First-principles data

According to SevenNet-0 (machine-learned potential), BaSr3Zn2 in P4mm (-1% uniaxial strain along [001]) (remark: without LO-TO splitting) has a maximum zone-center phonon frequency (no LO-TO splitting) of 99 cm-1.
According to GGA-PBEsol, trigonal Sr2GeSe3 in P-3m1, #164 has an effective mass of electrons of 0.24 mₑ.
At the HSE level, orthorhombic ZnHgMg2Te4 in Pmm2, #25 shows a computed band gap of 1.80 eV.
According to r2SCAN+rVV10+SOC, orthorhombic TaMo2VS8 in Pmm2, #25 (under +3% shear between [010] and [100]) has a DOS within ~0.4 eV of EF of 0.463 states/eV per atom.
According to HSE, MoTi in Pm-3m (remark: without LO-TO splitting) has a maximum zone-center phonon frequency (no LO-TO splitting) of 247 cm-1.
According to PET-OMat-S (machine-learned potential), LaWN2 in P4/mmm has a ΔHf of -1.09 eV per atom.
According to HISS, CrSiTe3 in R-3 (+1.6% uniaxial strain along [1-100]) has a net magnetization of 0.60 μB per atom. Experiment gives unstrained CrSiTe3 (R-3) a saturation moment per atom of 0.56 μB (single crystal, 2 K, vibrating sample magnetometry).
According to GGA-PBEsol, tetragonal Cu2SrBaS2F2 in P4mm, #99 has a computed minimum vertical band gap of 1.629 eV.